Simulation summary

crystal; symmetry; system; measured; method; remark; result
Zn2Pt2La; P4/mmm, #123; -; -; PBEsol+SOC; -; DOS within ~0.2 eV of EF 0.478 states/eV per atom
Cs3RbNa2P2; P3m1; -; -; PET-OMAD-S (machine-learned potential); -; E_f -0.25 eV per atom
CdLiCsO2; P3m1, #156; -; -; r2SCAN+D4; -; hole effective mass (harmonic mean over directions) 1.484 m_e
ZrSnSi2O7; C2, #5; -; -; PBEsol; -; "shear modulus (VRH average) 58.91 GPa; modulus of elasticity (Hill average) 151.8 GPa; Poisson's ratio from the Hill-averaged bulk and shear moduli 0.288; vL (polycrystal) 6.652 km s⁻¹; shear sound speed (polycrystalline) 3.630 km s⁻¹"
SnPb3S4; R-3m, #166; at the lattice parameters of Pb3SnSe4; -; PBEsol; -; lowest Γ-point phonon frequency excluding acoustic modes (imaginary reported as negative) -75.17 1/cm
Al3GaN2P2; Pm, #6; -; -; PBEsol on HSE06 bands + spin-orbit coupling; -; "electron mobility (directional average, 300 K) 894.9 cm²/(V s); μn (∥ stress, 300 K) 869.2 cm²/(V s); average μe perpendicular to the stress direction at T = 300 K 907.8 cm²/(V s); p-type carrier mobility at 300 K (orientational average) 123.0 cm²/(V s); hole mobility along the stress direction at 300 K 9.930 cm²/(V s); μp (⊥ stress, avg., 300 K) 179.6 cm²/(V s)"
Sr2AuAg; P4/mmm; -; -; r2SCAN; -; intrinsic resistivity at 300 K 15.2 uOhm cm
Ra2YAsO6; Fm-3m; -; -; HSE06; doubtful: it includes the strain energy of another functional's geometry; E_f -2.61 eV per atom
VWSiGe3; Amm2, #38; -; -; PET-OMAD-S (machine-learned potential); -; mean atomic volume 14.2 Å³/atom
Ga2Se3; Pnma, #62; -; Ga2Se3 (Cc): volume 24.56 Å³/atom (diffraction); rVV10; -; mean atomic volume 26.7 Å³/atom
In4NP3; Cm, #8; -; -; SOGGA; -; mean atomic volume 22.3 Å³/atom
AgCu3KCs3; Pmm2, #25; -; -; PET-OMAD-S (machine-learned potential); -; mean atomic volume 36.0 Å³/atom
In4PAs2Sb; P-4m2; -; -; PBEsol; -; "elastic stiffness coefficient c44 32.51 GPa; Poisson's ratio from the Hill-averaged bulk and shear moduli 0.301; empirical-model Hv 3.735 GPa; vL (polycrystal) 3.995 km s⁻¹; shear sound speed (polycrystalline) 2.131 km s⁻¹; Debye temperature from elastic constants 230.6 K"
Ba2AuTlO4; P4/mmm; -; -; PBEsol; -; mean atomic volume 19.4 Å³/atom
monoclinic HfO2; P21/c; at 4 GPa; HfO2 (monoclinic, P21/c) at ambient pressure: smallest direct gap 5.61 eV (powder, 300 K, diffuse reflectance); HSE06; -; calculated Eg^dir 5.811 eV
AlScPAs; R3m, #160; (11-20)-plane biaxial strain: +1%; -; MS-B86bl; -; mean atomic volume 25.4 Å³/atom